Calculated properties

Task: estimate the DFT (PBEsol) result for B5NP4 (Cm).
Answer: volume 10 Å³/atom

Task: estimate the DFT-LDA result for Sb2Te3 (R-3m) ((0001) biaxial strain, ε = +3%).
Answer: volume 32 Å³/atom
In experiments on unstrained Sb2Te3 (R-3m), the volume is 31.24 Å³/atom (diffraction).

Task: estimate the DFT (PBE) result for ordered InP0.5As0.5 (R3m) ((0001) biaxial strain, ε = -1.2%).
Answer: volume 28 Å³/atom

Q: What does DFT (PBE) give for CuIrMn2 (Pmmm) (uniaxially strained by +1.2% along [100])?
A: The volume is 13 Å³/atom.